1. Cs3KCl4 in Pm-3m: PBE B0 13 GPa
2. sodium beryllate (Na2BeO2) in I4/mmm: SevenNet-l3i5 (machine-learned potential) B0 48 GPa
3. Mg4Ag4BiSb3 in P-43m: PET-OMAD-S (machine-learned potential) B0 60 GPa
4. rutile germania, -3.6% biaxial strain in the (001) plane: PBEsol B0 297 GPa [expt.: GeO2 (rutile type, P42/mnm): bulk modulus 265 GPa (K' fixed at 4, high-pressure X-ray diffraction)]
5. rock-salt yttrium monosulfide: PET-OMat-S (machine-learned potential) B0 92 GPa [expt.: bulk modulus 96.95 GPa (single crystal, from ultrasonic single-crystal elastic constants)]
6. AlInP2 in P3m1, -1.6% biaxial strain in the (0001) plane: PBEsol B0 83 GPa
7. zinc(II) selenide (ZnSe), at 1 GPa: PBEsol B0 70 GPa [expt.: ZnSe (F-43m) at ambient pressure: bulk modulus 64.57 GPa]
8. MgPd in P4/mmm: PBEsol B0 107 GPa
9. PbCa3Te4 in Pm-3m: PBEsol B0 41 GPa
10. Zn2CdSe3 in I-4m2: PET-OMAD-S (machine-learned potential) B0 58 GPa
11. zinc-blende aluminum nitride: SevenNet-0 (machine-learned potential) B0 202 GPa [expt.: AlN (P63mc): bulk modulus 205 GPa]
12. CuLi2Ge in F-43m: PBEsol B0 68 GPa
13. Al5WTi2 in P4/mmm: PBEsol B0 131 GPa
14. B2 MgAu in Pm-3m: optB88-vdW B0 86 GPa
15. B1 zirconium mononitride: LDA B0 284 GPa [expt.: bulk modulus 248 GPa]
16. MgGeSe3 in R-3: PET-OMAD-S (machine-learned potential) B0 61 GPa